Task: estimate the rVV10 result for MnCsBr3 (P6_3/mmc, #194).
Answer: elastic constant C33 42.1 GPa, elastic constant C44 4.5 GPa and elastic constant C66 10.7 GPa
Experimentally, it has a C33 of 39.3 GPa (single crystal, 298 K, ultrasonic phase comparison) and a C44 of 2.9 GPa (single crystal, 298 K, ultrasonic phase comparison).

Task: estimate the HSE06+D3 result for wurtzite AgI.
Answer: lattice constant a 4.566 Å and lattice constant c 7.489 Å
Experiment gives it a = 4.58, c = 7.49 Å (wurtzite, 93 K).

Q: What does r²SCAN+D3 give for cubic TiC?
A: The elastic constant C33 is 554 GPa, the elastic constant C44 is 191 GPa and the elastic constant C66 is 191 GPa.
In the lab, TiC (Fm-3m) shows a C44 of 175 GPa (cubic, single crystal, 298 K).

Task: estimate the r2SCAN meta-GGA result for Pb3Zr5 (P6_3/mcm, #193).
Answer: formation energy -0.38 eV per atom
When Pb3Zr5 (P63/mcm) is measured, the formation enthalpy is -404 kJ/mol (give or take 0.032, by direct synthesis calorimetry).

Task: estimate the optB86b-vdW result for CdTbCsSe3 (Cmcm, #63) (remark: 4f levels left out).
Answer: computed least direct gap 2.04 eV
As measured, CdTbCsSe3 (Cmcm) has a band gap of 2.67 eV (single crystal, (010) face).

Q: What does PBE0 give for Zn2EuP2 (P-3m1, #164)?
A: The spin moment of Eu is 6.89 μB.

Q: What does r²SCAN+U, Reuss's bound at 300 K give for NiO (Fm-3m)?
A: The bulk modulus is 203 GPa.
Experiment gives NiO (Fm-3m) a bulk modulus of 170.4 GPa (rhombohedrally distorted rock salt, single crystal, single-crystal x-ray diffraction under pressure).

Task: estimate the AM05 result for USi2 (I4_1/amd, #141).
Answer: lattice constant a 3.838 Å and lattice constant c 13.943 Å
As measured, it has a = 3.922, c = 14.154 Å.

Task: estimate the vdW-DF3-opt2 result for Ni13Nd3B2 (P6/mmm, #191).
Answer: volume 13.0 Å³ per atom
In the lab, Ni13Nd3B2 (P6/mmm) shows a volume of 13.14 Å³/atom (diffraction).

Task: estimate the HSE06 hybrid DFT result for half-Heusler CoZrSb (F-43m, #216).
Answer: volume 18.3 Å³ per atom

Q: What does r²SCAN+rVV10 give for InLi (Fd-3m, #227)?
A: The bulk modulus is 41 GPa.
Experimentally, it has a bulk modulus of 39 GPa (NaTl type).

Task: estimate the HSE06 hybrid DFT result for In2Na2GeSe6 (Cc, #9) (on the r2SCAN+rVV10 structure).
Answer: computed band gap 2.39 eV
In experiments on In2Na2GeSe6 (Cc), the band gap is 2.47 eV (monoclinic).

Task: estimate the LAK result for C16 NiZr2.
Answer: lattice constant a 6.571 Å and lattice constant c 5.395 Å
Experiment gives NiZr2 (I4/mcm) a = 6.47, c = 5.24 Å (CuAl2 type, X-ray diffraction).

Q: What does r²SCAN0 give for inverse spinel Fe2NiO4 (Imma, #74)?
A: The spin moment of Ni is 1.71 μB and the spin moment of Fe is 4.07 μB.
In experiments on Fe2NiO4 (inverse spinel, Fd-3m), the ordered moment is 2.22 μB (for Ni, neutron diffraction) and the ordered moment is 4.86 μB (for Fe, tetrahedral A site, neutron diffraction).

Q: What does DFT (PBE) give for Cr5Si3 (I4/mcm)?
A: The lattice constant a is 9.070 Å and the lattice constant c is 4.580 Å.
As measured, it has a = 9.19 Å (tI32).

Task: estimate the MS2 result for theta-Fe4Al13 (C2/m).
Answer: spin moment of Fe 0.91 μB

Task: estimate the LAK result for rock-salt SrTe (Fm-3m, #225) (on the r2SCAN+rVV10 structure).
Answer: computed band gap 2.22 eV
In the lab, it shows a smallest direct gap of 3.6 eV (optical spectroscopy).

Q: What does r2SCAN meta-GGA give for TaTl3S4 (I-43m, #217)?
A: The volume is 29.1 Å³ per atom.
As measured, it has a volume of 28.20 Å³/atom (diffraction).

Task: estimate the OFR2 result for AlBr3 (P2_1/c, #14).
Answer: lattice constant a 7.394 Å, lattice constant b 6.972 Å, lattice constant c 10.124 Å and cell angle β 96.67 degrees

Q: What does B3LYP give for full-Heusler GaNbNi2?
A: The formation energy is -0.36 eV per atom.

Q: What does B3LYP give for Bi2Cs3I6Cl3 (P-3m1, #164) (on the r2SCAN+rVV10 structure) (remark: it relaxed far from the starting structure)?
A: The computed least direct gap is 3.07 eV.
Experimentally, it has an optical gap of 2.07 eV.

Task: estimate the PET-MAD (a learned potential that was trained on r²SCAN), at its own relaxed structure and not DFT's result for Cs2CO3 (P2_1/c, #14).
Answer: formation energy -1.89 eV per atom
When Cs2CO3 (P21/c) is measured, the formation enthalpy is -1139.7 kJ/mol (298 K).

Q: What does r2SCAN meta-GGA give for NbSbO4 (Pna2_1, #33) (on the r2SCAN+D4 structure) (remark: of the electrons alone, at long wavelengths)?
A: The refractive index is 2.39 and the birefringence is 0.0479.
Experiment gives it a refractive index of 2.419 (stibiocolumbite, at 589 nm, middle principal value, natural mineral, may contain Ta).

Q: What does revPBE+D3 give for C15 NbCo2 (Fd-3m)?
A: The volume is 12.1 Å³ per atom.
When it is measured, the volume is 12.95 Å³/atom (diffraction).

Q: What does HSE06+D3 give for inverse spinel Fe2CoO4 (Imma, #74) (remark: D3 may have made this false)?
A: The volume is 10.3 Å³ per atom.

Task: estimate the r²SCAN+rVV10 result for GdK3F6 (P2_1/c, #14).
Answer: volume 18.4 Å³ per atom

Q: What does BLYP give for CdHgSBr (Cmmm, #65)?
A: The lattice constant a is 12.216 Å, the lattice constant b is 50.280 Å and the lattice constant c is 4.321 Å.

Q: What does r²SCAN+rVV10 give for AlPd2 (Pnma, #62)?
A: The lattice constant a is 5.394 Å, the lattice constant b is 4.066 Å and the lattice constant c is 7.764 Å.

Task: estimate the HSE06 hybrid DFT result for alpha-MoO3 (remark: it relaxed far from the starting structure; the highest of several in any direction).
Answer: LO phonon at Γ 1103 cm⁻¹

Q: What does DFT (PBE) give for AlB2-type TiB2?
A: The elastic constant C33 is 448 GPa, the elastic constant C44 is 258 GPa and the elastic constant C66 is 290 GPa.
In experiments on TiB2 (P6/mmm), the C33 is 432 GPa (single crystal, dynamic resonance), the C44 is 250 GPa (single crystal) and the C66 is 302.7 GPa (resonant ultrasound spectroscopy).

Q: What does r²SCAN, corrected for spin-orbit coupling give for AuLaSb2 (P4/nmm, #129)?
A: The formation energy is -0.87 eV per atom.

Q: What does G0W0@r²SCAN, plus r²SCAN's shift by spin-orbit coupling give for c-BAs (on the r2SCAN structure)?
A: The computed band gap is 2.00 eV.
As measured, BAs (F-43m) has a band gap of 1.82 eV (zincblende).